First-principles data

| compound | symmetry | case | functional | remark | result | lab value |
|---|---|---|---|---|---|---|
| orthorhombic Zn₃Ba₂ | Fdd2 | - | r2SCAN | - | density 5.36 g/cm³; energy above competing phases 76 meV/atom; cohesive energy 1.84 eV/atom; states at Fermi level 0.83 per eV per atom | - |
| monoclinic RuNiLaBaO₆ | Cm | - | r2SCAN+U | - | formation energy -2.36 eV/atom | - |
| NaPt3Cd4 | P4/mmm | - | r2SCAN | - | magnetic moment 0.00 μB/atom | - |
| cubic MoNiRbF₆ | F4̄3m | - | r2SCANh | - | calculated band gap 3.00 eV | - |
| beta-ruthenium tetraphosphide | - | start: r²SCAN | GW (G0W0 from r2SCAN) | - | calculated band gap 1.62 eV | band gap = 0.64 eV (h, triclinic, powder, 400 to 550 K, thermal gap, twice the resistivity activation energy, resistivity vs temperature) |
| LuRu2Si2 | I4/mmm | - | r2SCAN | - | magnetic moment 0.00 μB/atom | - |
| hexagonal yttrium manganite | P6₃cm | - | r2SCAN | the magnetic order is undecided | largest atomic moment 3.17 μB; magnetisation 0.25 T; lead of parallel spins over the best other order -39 meV per magnetic atom | ordered moment = 3.3 μB (for Mn, 10 K, neutron powder diffraction); YMnO3 (hexagonal, P63cm): saturation moment per atom = 0.04 μB (in a saturating field, average per Mn over oxygen-deficient strained film on Al2O3 with coexisting ferromagnetic and antiferromagnetic regions, SQUID magnetometry) |
| hexagonal AuFe₃Zr₂ | P6₃/mmc | - | r2SCAN | - | magnetic moment 0.00 μB/atom | - |
| rhombohedral TaLiO₂ | R3m | - | HSE06 | - | calculated band gap 2.70 eV | - |
| Ba2Cu(PO4)2 | C2/m | - | a test of r2SCAN's magnetic order (no splitting calculated) | - | mean altermagnetic splitting in HSE06 0.000 eV | - |
| orthorhombic BiLu₄O₄Br | Imma | - | r2SCAN | - | formation energy -3.05 eV/atom | - |
| orthorhombic RhEuO₃ | Pnma | - | r2SCAN | - | formation energy -2.10 eV/atom | - |
| cubic Al₄Mn₃CaO₁₂ | Im3̄ | - | r2SCAN+U | - | largest atomic moment 3.29 μB; magnetisation 0.70 T; size of the spin polarisation at Fermi level 100 %; lead of parallel spins over the best other order 23 meV per magnetic atom | - |
| monoclinic Cr₃Rb₂S₄ | Cm | transition: Néel | r2SCAN linear response | - | Curie-Weiss temperature by linear response -891 K; magnon bandwidth by linear response 123 meV; magnon speed by linear response 33.9 km/s | - |
| tetragonal BaAg₂SiSe₄ | I4̄2m | - | r2SCAN | - | volume 26.3 Å³/atom | - |
| tetragonal Ir₂Mn₆N | I4/mmm | - | r2SCAN | - | volume 13.0 Å³/atom | - |
| GaTaF6 | R3 | no spin | r2SCAN | - | volume 18.2 Å³/atom | - |
| hexagonal Zr₃Sc₂Si₃C | P6₃/mcm | - | r2SCAN | - | magnetic moment 0.00 μB/atom | - |
| orthorhombic FeLi₂O₃ | Cmc2₁ | - | r2SCAN+U | - | density 3.10 g/cm³; energy above competing phases 143 meV/atom | - |
| cubic Mn₄KPCl₆ | F4̄3m | - | r2SCAN+U | - | largest atomic moment 4.28 μB; magnetisation 0.00 T; lead of parallel spins over the best other order -63.3 meV per magnetic atom | - |
| monoclinic Cr₂FeTlO₈ | C2/m | - | r2SCAN | - | density 4.40 g/cm³; energy above competing phases -25 meV/atom; cohesive energy 4.74 eV/atom | - |
| tetragonal AuCuRb₂Br₆ | I4/mmm | - | HSE06 | - | calculated band gap 0.71 eV | - |
| cubic FeVLiSi | F4̄3m | - | r2SCAN | - | volume 10.9 Å³/atom | - |
| Li4AgCl5 | I-4 | - | r2SCAN | - | density 2.42 g/cm³; energy above competing phases 13 meV/atom; cohesive energy 3.34 eV/atom | - |